Formula, Symmetry, Case, Functional, Remark, Theoretical VBM–CBM gap [eV], experiment
monoclinic W4Mo, C2/m, "(100) face, film thickness 12.9 Å", PBEsol, -, 0.00, -
cubic ReSTe, F-43m, "(001) face, film thickness 10.0 Å", LDA, -, 0.00, -
tetragonal TiTaRu2, P4/mmm, "(110) face, film thickness 6.6 Å", LDA (VWN), -, 0.00, -
NbSi2, -, "(0001) film, about 9 Å thick, with Ti for the outermost Nb", LDA, -, 0.00, -
rhombohedral SiGe, R-3m, "(0001) face, 19.2 Å thick hydrogen-passivated film", HSE06@PBE, -, 1.38, "Si0.5Ge0.5 (alloy, amorphous): optical gap 1.45 eV (film, hydrogenated a-Si,Ge:H, about 50 at.% Ge, glow discharge, Tauc plot)"
rhombohedral Zn5Se4Te, R3m, "(11-20) face, film thickness 8.0 Å", LDA, -, 1.76, -
face-centered cubic cobalt metal, -, "(001) face, film thickness 12.3 Å", PBE, -, 0.00, "bulk Co (A1, Fm-3m): band gap 0 eV (metallic, no gap)"
aluminium nitride, -, -, HSE06, -, 5.49, band gap 6.28 eV
monoclinic HfTiS4, P2/m, "2D slab, 2-layer-thick film", HSE03, -, 1.01, -
monoclinic SiGe5N8, Pm, -, HSE06@PBE, -, 4.03, -
trigonal CSi3, P3m1, "(11-20) face, film thickness 5.0 Å", PBEsol, -, 0.00, -
rhombohedral WMoB4, R3m, -, PBE, -, 0.00, -
monoclinic WMoTe4, C2/m, "2D slab, 1-layer slab", HSE06@PBE, -, 1.60, -
tetragonal Na2ClF, P4/mmm, -, HSE06, -, 6.84, -
rhombohedral MoAsF, R3m, "2D slab, 3-layer-thick film", LDA, doubtful: the gap is so narrow that the bands may be crossed or inverted, 0.12, -
orthorhombic cesium aluminum bromide, Pnma, "(001) face, film thickness 5.1 Å", HSE06@PBE, -, 5.64, -
defect chalcopyrite zinc aluminum selenide, -, -, HSE06@PBE, -, 3.23, "band gap 3.5 eV (single crystal, 298 K)"
CuAg2TaS2Te2, Cmm2, -, LDA, -, 1.27, -
YScIn4Al2N8, Fmm2, -, HSE06, -, 1.50, -
MnCoPdNi, Pmm2, "(110) surface, 6.4 Å film", revPBE, -, 0.00, -
YNbO4, P2/c, -, PBEsol, -, 3.37, "YNbO4 (C2/c): band gap 4.1 eV (powder, absorption edge and luminescence excitation)"
monoclinic HfSnO4, P2_1/m, "(010) face, film thickness 6.9 Å", PBE0@PBE, -, 5.27, -
trigonal Ga2TeSe, P-3m1, "2D slab, 2-layer-thick film", optB86b-vdW, -, 1.01, "GaTe0.5Se0.5 (alloy, monoclinic, C2/m): band gap 1.8 eV (nanostructure, photoluminescence)"
rhombohedral InGaN2, R-3m, "(11-20) face, film thickness 7.8 Å", optB88-vdW, -, 0.00, "In0.5Ga0.5N (alloy, wurtzite, P63mc): band gap 1.75 eV (film, 295 K, optical absorption)"
orthorhombic Ti2PtNiSi2, Pmn2_1, "(100) face, film thickness 3.7 Å", r2SCAN, -, 0.00, -
4H-ZnS, P63mc, "(11-20) surface, 3.8 Å film", r2SCAN, -, 3.52, "bulk ZnS (4H, P63mc): band gap 3.85 eV"
orthorhombic barium disulfide, Cmmm, "(100) face, film thickness 8.6 Å", PBE, -, 0.98, "BaS2 (C2/c): optical gap 2.7 eV (give or take 0.1, taken as an indirect gap, at room temperature, from a Tauc plot of transmittance, on a polycrystalline film)"
CaCl2, Fm-3m, "(111) surface, 3.8 Å film", HSE06@PBE, -, 6.32, "bulk CaCl2 (Pnnm): band gap 10.5 eV (single crystal, XPS and quantum yield)"
orthorhombic In3P2Sb, Imm2, -, HSEsol, -, 0.50, -
fluorite-type PtIn2, -, "(111) face, film thickness 11.2 Å", PBE, -, 0.00, -
monoclinic Cd2As3I, C2/c, "(001) face, film thickness 11.7 Å", PBEsol, doubtful: the gap is so narrow that the bands may be crossed or inverted, 0.07, -
ZrTiO4, Pmn21, "(100) surface, 5.8 Å film", HSE06, -, 5.80, "bulk ZrTiO4 (alloy, Pbcn): band gap 3.65 eV (diffuse reflectance at room temperature)"